According to WC, ZnSe (P6$_3$mc, #186) (keeping the ZnS lattice) has a calculated electronic band gap of 1.67 eV. In the lab, unstrained ZnSe (wurtzite, P63mc) shows a band gap of 2.83 eV (300 K, direct).
According to DFT-r2SCAN, InSc$_2$N$_3$ (P$\bar{3}$m1, #164) (+2% uniaxial deformation along [0001], cell otherwise fixed) has a lowest optical phonon frequency at Γ (imaginary shown as negative) of 113.9 cm-1, an orientationally averaged electronic relative permittivity ε$_r$,∞ of 8.464, a static refractive index n(0) averaged over directions of 2.909 and an extraordinary minus ordinary refractive index of -0.014.
At the DFT-PBE level, a two-dimensional (2D) nanosheet of ordered Sn$_{0.5}$Ge$_{0.5}$S$_2$ shows an E$_{vac}$ − E$_{CBM}$ of 5.58 eV.
According to DFT-r2SCAN, MgZnSiO4 (Imma) (-1.2% uniaxial strain along [010]) has a lattice parameter along the a axis of 5.707 Å, a b-axis lattice constant of 5.705 Å, a c-axis lattice parameter of 8.138 Å, a ρ$_{calc}$ of 4.557 g/cm³, a mean distance to the closest neighbouring atom of 1.778 Å and a distance from magnesium to the closest atom in its first coordination shell of 2.063 Å.
At the DFT-PBE level, alpha-cristobalite SiO2 (P41212) (-2% uniaxial strain along [110]) shows a mean atomic volume of 15.0 Å³/atom. Experiment gives unstrained SiO2 (P41212) a volume of 14.40 Å³/atom (338 K, diffraction).
According to GFN1-xTB (tight binding), B$_5$N$_2$As$_3$ (Imm2, #44) (under an applied pressure of 4 GPa) has a mean atomic volume of 9.9 Å³/atom.
At the vdW-DF-cx level, a two-dimensional (2D) nanosheet of InSe (strained +0.5% along both in-plane axes) shows an energy difference ΔE with respect to the unstrained lattice of 0.326 meV/atom and a mean in-plane stress (σ$_{xx}$ + σ$_{yy}$)/2 (negative in compression) of 0.337 N/m.
According to DFT-r2SCAN, ordered Sn$_{0.25}$Si$_{0.75}$O$_2$ (Cmmm, #65) ([010]–[001] shear strain: +3.38%) has a mean distance to the closest neighbouring atom of 1.795 Å, a distance from oxygen to the closest atom in its first coordination shell of 1.761 Å and a first-shell O bond distance (max.) of 2.174 Å.
According to r2SCAN+D4, B$_2$NP (Amm2, #38) (under an applied pressure of 3 GPa) (remark: doubtful) has an orientationally averaged effective hole mass (harmonic average) of 0.447 m0.
At the DFT-PBEsol level, LiCl (P63mc) (-0.8% biaxial strain in the (0001) plane) shows an out-of-plane strain ε$_⊥$ for the (0001) orientation of 0.903 %.
According to DFT-PBEsol, PtNi5Al2 (R-3m) (at 4 GPa) has a mean atomic volume of 11.5 Å³/atom.
At the DFT-PBEsol level, Mg2SnSiAs4 (I-4) (-1% biaxial strain in the (110) plane) shows a mean atomic volume of 25.1 Å³/atom.
According to PET-OMat-S (machine-learned potential), BiTe (Fm$\bar{3}$m, #225) (remark: doubtful: it includes the strain energy of another functional's geometry) has a relative energy E$_{rel}$ (reference: P$\bar{3}$m1 structure) of 148.8 meV/atom.
At the DFT-PBE level, ordered Ta$_{0.5}$Nb$_{0.5}$P (Pmm2, #25) (-2% uniaxial strain parallel to [010]) (remark: doubtful) shows a mean density of states in a window of roughly ±0.2 eV centred on E$_F$ of 0.112 states/eV per atom.
At the revPBE level, ordered Mg$_{0.75}$Zn$_{0.25}$S (Cmmm, #65) (remark: doubtful: it includes the strain energy of another functional's geometry) shows a formation energy per atom of -1.20 eV/atom.
At the DFT-PBEsol level, ordered In$_{0.5}$Al$_{0.5}$Bi (R3m, #160) ((0001) in-plane biaxial strain of +0.8%) shows an energy difference ΔE with respect to the unstrained lattice of 0.936 meV/atom and an average in-plane stress (tensile positive) of 0.611 GPa.